Simulation summary

bct Sn [I4/mmm] | DFT (r2SCAN) (remark: doubtful) | volume per atom 27.1 Å³/atom; vs experiment: volume 29.51 Å³/atom (diffraction)
W₂VN₃ [P6̄m2] | DFT-PBEsol | volume per atom 9.5 Å³/atom
Ni₃C [P6₃22] | DFT (r2SCAN) | volume per atom 9.6 Å³/atom
zinc-blende GaAs [F-43m], +1.2% uniaxial strain along [110] | PET-OMat-S (machine-learned potential) | volume per atom 24.0 Å³/atom; vs experiment: unstrained GaAs (F-43m): volume 22.59 Å³/atom (diffraction)
PtAlCu₂ [I4̄m2] | DFT-PBE | volume per atom 13.4 Å³/atom
WP [P-6m2] | DFT-PBEsol | volume per atom 14.3 Å³/atom; vs experiment: WP (Pnma): volume 14.39 Å³/atom (diffraction)
Nb, at 3 GPa | DFT (r2SCAN) | volume per atom 17.8 Å³/atom; vs experiment: Nb (Im-3m) at ambient pressure: volume 18.07 Å³/atom (diffraction)
vacancy-ordered double perovskite Rb2SnBr6 [Fm-3m] | vdW-DF | volume per atom 35.7 Å³/atom
Ba₂N [R3̄m], -1.2% biaxial strain in the (0001) plane | DFT-PBEsol | volume per atom 32.6 Å³/atom; vs experiment: unstrained Ba2N (R-3m): volume 35.03 Å³/atom (293 K, diffraction)
cubic BSb | DFT (r2SCAN) | volume per atom 18.2 Å³/atom
rock-salt CaTe, at 0.5 GPa | DFT-PBEsol | volume per atom 30.8 Å³/atom; vs experiment: CaTe (Fm-3m) at ambient pressure: volume 31.93 Å³/atom (diffraction)
B1 ZrC, +2.25% biaxial strain in the (001) plane | BLYP | volume per atom 14.0 Å³/atom; vs experiment: unstrained ZrC (Fm-3m): volume 12.98 Å³/atom (298 K, diffraction)
Li [Im3̄m] | DFT (r2SCAN) | volume per atom 21.1 Å³/atom; vs experiment: volume 21.61 Å³/atom (293 K, diffraction)
MgBe₂P₂ [P3̄m1] | DFT (r2SCAN) | volume per atom 14.2 Å³/atom
CuAu-ordered Ga₀.₅Al₀.₅As [P4̄m2], +0.8% uniaxial strain along [001] | CHGNet 0.3.0 (machine-learned potential) | volume per atom 23.7 Å³/atom
β-brass (CuZn), at 4 GPa | RPBE | volume per atom 13.1 Å³/atom; vs experiment: CuZn (Pm-3m) at ambient pressure: volume 12.77 Å³/atom (diffraction)
zinc-blende CdSe | DFT (r2SCAN) | volume per atom 28.9 Å³/atom; vs experiment: CdSe (P63mc): volume 28.05 Å³/atom (diffraction)
cubic KTaO₃, +1% biaxial strain in the (001) plane | PET-OMAD-S+D3(BJ) (machine-learned potential) | volume per atom 12.7 Å³/atom; vs experiment: unstrained KTaO3 (Pm-3m): volume 12.69 Å³/atom (298 K, diffraction)
BeZnS₂ [P4̄m2] | DFT (LDA) | volume per atom 16.1 Å³/atom
γ′-TaCo₃ | DFT (r2SCAN) | volume per atom 11.8 Å³/atom; vs experiment: volume 12.36 Å³/atom (diffraction)
hexagonal close-packed Re, +2.4% biaxial strain in the (0001) plane | DFT-PBE | volume per atom 15.4 Å³/atom; vs experiment: unstrained Re (P63/mmc): volume 14.71 Å³/atom (diffraction)
scheelite-type NaO₄I | MACE-MPA-0 (machine-learned potential) | volume per atom 16.0 Å³/atom; vs experiment: volume 14.18 Å³/atom (diffraction)
B₄SbP₃ [P4̄3m] | DFT-PBEsol | volume per atom 13.0 Å³/atom
ordered Zr₀.₇₅Ti₀.₂₅N [Pm3̄m] | PET-OMat-S (machine-learned potential) | volume per atom 11.6 Å³/atom